Computed values

HSE06 gives Na2Al2As3 in P21/c (-1.2% biaxial strain in the (010) plane) a longest center-to-vertex distance in the Al coordination polyhedron of 2.568 Å and a (010) out-of-plane strain of 0.582 %.

r2SCAN predicts that TiSnPt2S8 in C2/m has a formation energy from the elements of -0.68 eV atom⁻¹.

PBEsol predicts that Heusler MnCo2Si in Fm-3m (+1.2% biaxial strain in the (001) plane) has a magnetic moment per atom of 1.25 μB/atom. Experiment gives unstrained MnCo2Si (L2_1 Heusler, Fm-3m) a saturation moment per atom of 1.242 μB (5 K, SQUID magnetometry).

HISS+SOC gives TaNb2Mo8 in C2/m (+2% biaxial strain in the (001) plane, other dimensions held) a calculated energy band gap of 0.00 eV.

PBEsol predicts that GdCoPb5 in P4/mmm has an average volume per atom of 25.4 Å³/atom.

LDA+SOC predicts that TiAuAl in P63/mmc (+1.5% biaxial strain in the (10-10) plane) has a DOS near E_F (about ±0.2 eV) of 0.976 states/eV per atom.

SevenNet-0 (machine-learned potential) gives Sr2In2Se5 in Ima2 a lowest optical phonon frequency at Γ (imaginary shown as negative) of 33.41 1/cm.

r2SCAN gives ZrRuZn5 in P4/mmm a crystal density of 7.393 g cm⁻³, a ⟨d_NN⟩ of 2.612 Å, a length of lattice vector a of 4.359 Å, a c-axis length of 6.138 Å and a ⟨d_NN⟩ (Ru site, 8-fold coordination) of 2.530 Å.

PBEsol predicts that CoPt2 in Immm (spins parallel) has a magnetic moment per atom of 0.86 μB/atom.

HSE06+D3 predicts that VOBr3 in Aem2 (remark: doubtful) has a directionally averaged hole effective mass (harmonic mean) of 2.241 m_e.

HSE06 predicts that NpSi2 (neptunium disilicide) in C2/c (+4.5% biaxial strain in the (001) plane) has a DOS near E_F (about ±0.4 eV) of 0.479 states/eV per atom.

TASK predicts that Fe4PtPdNi2 in Cmmm (at 2.5 GPa) has a magnetic moment per atom of 1.80 μB/atom.

HSE06 gives Ga4SnSb2Te in Fmm2 a calculated minimum direct band gap of 0.355 eV.

TASK gives Pb3SnSe3Te in Amm2 (-3% biaxial strain in the (001) plane) a lowest photon energy hν with α ≥ 10 μm⁻¹ of 1.694 eV, a R(589 nm) of 46.43 %, a refractive index at a wavelength of 589 nm of 4.992, an optical constant k at λ = 589 nm of 1.171, a refractive index at a wavelength of 193 nm of 0.731 and an optical constant k at λ = 193 nm of 1.693.

HSE06 gives β-copper(I) gallium oxide (-2.4% biaxial strain in the (010) plane, other dimensions held) a total energy per atom referenced to zero strain of 11.52 meV atom⁻¹ and a mean in-plane stress σ_∥ (positive = tensile) of -6.568 GPa.

LDA predicts that CuHgTlTe3 in Cm (remark: without LO-TO splitting) has a highest Γ-point phonon frequency of 191 1/cm.